DFT results

Within HSE06 hybrid DFT, ScInAl2N4 (P-4m2) (-2.4% biaxial strain in the (100) plane) is found to have a computed minimum direct band gap of 3.194 eV.
Ca2SbBr (P4/mmm) was studied in r2SCAN+rVV10, where its computed minimum direct band gap equals 0.295 eV.
LaYCu2S4 (P-3m1) (+1.5% biaxial strain in the (11-20) plane, other dimensions held) was studied in HSE06 hybrid DFT, where its computed minimum direct band gap equals 3.365 eV.
ordered InP0.75Sb0.25 (Amm2) (-0.75% isotropic strain within the (100) plane) was studied in r2SCAN meta-GGA (remark: doubtful: the gap is so narrow that the bands may be crossed or inverted), where its computed minimum direct band gap equals 0.097 eV.
TeO2 (C2) (6 GPa) was studied in r2SCAN meta-GGA, where its computed minimum direct band gap equals 3.271 eV. In experiments on TeO2 (alpha-TeO2 (paratellurite), P41212) at ambient pressure, the smallest direct gap is 3.79 eV (powder, diffuse reflectance spectroscopy).
CsAuS2 (P4/mbm) was studied in r2SCAN+D3(BJ), where its computed minimum direct band gap equals 1.711 eV.
Within HSE06+D3(BJ), InSbSeTe2 (C2/m) (remark: doubtful: the gap is so narrow that the bands may be crossed or inverted) is found to have a computed minimum direct band gap of 0.199 eV.
MgZn2O3 (I4/mmm) (3 GPa) was studied in evGW@r2SCAN, where its computed minimum direct band gap equals 5.466 eV. Experimentally, MgZn2O3 (alloy, P63mc) has a band gap of 3.99 eV (film, optical transmission).